First-principles data

cinnabar HgTe (P3121), (10-10) surface, 13.7 Å film by PBE → ionization potential 4.79 eV [experimental value: HgTe (F-43m): ionisation energy = 5.5 eV (photoelectric threshold)]
MnP-type PtSi by revPBE → density of states within about 0.4 eV of the Fermi level 0.260 states/eV per atom
spinel MgRh$_{2}$O$_{4}$ (Fd$\bar{3}$m, No. 227), Au dopant on a Mg site, substitution level 1/8 by PBEsol (remark: doubtful: it includes the strain energy of another functional's geometry) → substitution energy 5.99 eV
monoclinic CoGe(1 0 0) slab, 5.7 Å thin film by PET-OMat-S (machine-learned potential) → surface energy 1.66 J/m²
wurtzite InP (P63mc), (10-10) surface, 14.3 Å film by HSE06@PBE → computed band gap 1.71 eV [experimental value: InP (P63mc): band gap = 1.42 eV (nanostructure, 300 K, photoluminescence)]
Au2O3 (Fdd2), (010) surface, 9.6 Å film by PBEsol → electron affinity 6.34 eV
GeMg$_{2}$Se$_{3}$ (P$\bar{3}$m1, No. 164) by PBEsol → computed band gap 1.01 eV
TaWMo2 (Cmm2) by r2SCAN+SOC (remark: doubtful: it includes the strain energy of another functional's geometry) → energy of formation -0.06 eV per atom
TaVC$_{2}$ (R$\bar{3}$m, No. 166) by PBE → volume 10.2 Å³ per atom
Sn$_{2}$PtS$_{3}$Se$_{3}$ (Cm, No. 8) by rVV10 → volume 23.7 Å³ per atom
TaMoS$_{4}$ (Cm, No. 8), two-dimensional crystal, 1 layer thick by PBE+D3(BJ) → work function 5.89 eV
Li$_{2}$Sn$_{5}$(1 0 0) slab (P4/mbm, No. 127), 5.1 Å thin film by PBEsol → density of states within about 0.2 eV of the Fermi level 0.429 states/eV per atom
GaAl$_{4}$PAs$_{4}$(11$\bar{2}$0) slab (R3m, No. 160), 4.0 Å thin film by PBEsol+D3(BJ)-ATM → surface energy 0.89 J/m²
MnBi$_{2}$Se$_{2}$Te$_{2}$ (R$\bar{3}$m, No. 166) by LDA → computed band gap 0.35 eV
zinc-blende ZnO(1 1 0) slab, 9.8 Å thin film by PBE → electron affinity 4.85 eV [experimental value: ZnO (P63mc): electron affinity = 4.5 eV]
beta-TaNO (P2$_{1}$/c, No. 14) by PBEsol → energy of formation -2.02 eV per atom
1T-HfSe$_{2}$ (P$\bar{3}$m1, No. 164), Ta dopant on a Hf site, substitution level 1/9 by r2SCAN (remark: doubtful) → net spin moment of the cell 0.493 μB, largest spin moment on one atom 0.185 μB
HfSSe (C2/m, No. 12), two-dimensional crystal, 3 monolayers by PBE+D3(BJ) → cleavage energy 0.42 J/m²
inverse spinel Cd$_{2}$SnO$_{4}$ (Imma, No. 74), neutral Cd self-interstitial, supercell of 28 atoms by PBEsol (remark: doubtful) → net spin moment of the cell 0.227 μB, largest spin moment on one atom 0.036 μB
Ga4TeSeS2 (Cm), two-dimensional (2D) nanosheet, layer count 2 by PBEsol+D3(BJ) (remark: doubtful) → electron affinity 4.50 eV
ordered Zr$_{0.5}$Hf$_{0.5}$O$_{2}$ (P$\bar{4}$m2, No. 115), neutral Hf on the Zr site, referenced to the elemental phases, 24 atoms per supercell, biaxial ε$_{∥}$ = +1% in (001) by AM05 (remark: doubtful: it includes the strain energy of another functional's geometry) → defect formation energy -0.19 eV
IrCuAl$_{4}$ (R$\bar{3}$m, No. 166) by PBE → lattice constant a 4.133 Å, lattice constant c 20.34 Å
TaRuN (P4/nmm) by PBE → lattice constant a 3.024 Å, lattice constant c 7.980 Å, density 13.48 g/cm³, mean distance to the nearest neighbour 2.141 Å, shortest distance between two atoms 2.127 Å
C14 MgZn$_{2}$(10$\bar{1}$0) slab, 13.4 Å thin film by r2SCAN → density of states within about 0.2 eV of the Fermi level 0.314 states/eV per atom
wurtzite MgTe (P6$_{3}$mc, No. 186), P dopant on a Te site, substitution level 1/18 by PBEsol → lattice constant a 4.535 Å, lattice constant c 7.375 Å, mean distance from the doped site to its 4 nearest neighbours 2.487 Å, change in volume per atom -1.728 %
ZrCuSiAs(1 0 0) slab (P4/nmm, No. 129), 3.6 Å thin film by PBEsol → mean distance to the nearest neighbour 2.454 Å, distance between the film's outermost nuclei 2.868 Å, shortest distance between two atoms 2.358 Å
Y$_{2}$ScInN$_{4}$ (R3m, No. 160), neutral In on the Y site (site 1 of 2), 32-atom cell, μ$_{i}$ = μ$_{i}$(pure element) by AM05 (remark: doubtful: it includes the strain energy of another functional's geometry) → defect formation energy 4.13 eV
SbVS$_{4}$ (P$\bar{6}$m2, No. 187), Ge dopant on a Sb site, substitution level 1/4 by PBE+D3(BJ) → lattice constant a 3.340 Å, lattice constant c 11.49 Å, mean distance from the doped site to its 6 nearest neighbours 2.480 Å, change in volume per atom -4.076 %
ordered GaTe$_{0.5}$Se$_{0.5}$, neutral Se on the Ga site (next to 1 Ga and 3 Te) in a sheet, supercell of 64 atoms by PBE → height between the outermost atoms 5.151 Å, mean outward shift of the defect site's first shell of neighbours 0.198 Å, largest shift of a host atom 0.272 Å
BiSb$_{3}$S$_{2}$Te$_{4}$ (Cm, No. 8) by HSE03 → computed band gap 0.27 eV
Mn3Ge (Pm-3m), (111) surface, 8.3 Å film by WC → work function 4.41 eV
TiMoSe$_{4}$ (P$\bar{6}$m2, No. 187), As dopant on a Se site (next to 3 Mo), substitution level 1/16 by PBE+D3(BJ) → lattice constant a 3.367 Å, lattice constant c 12.31 Å, mean distance from the doped site to its 3 nearest neighbours 2.545 Å, change in volume per atom -0.657 %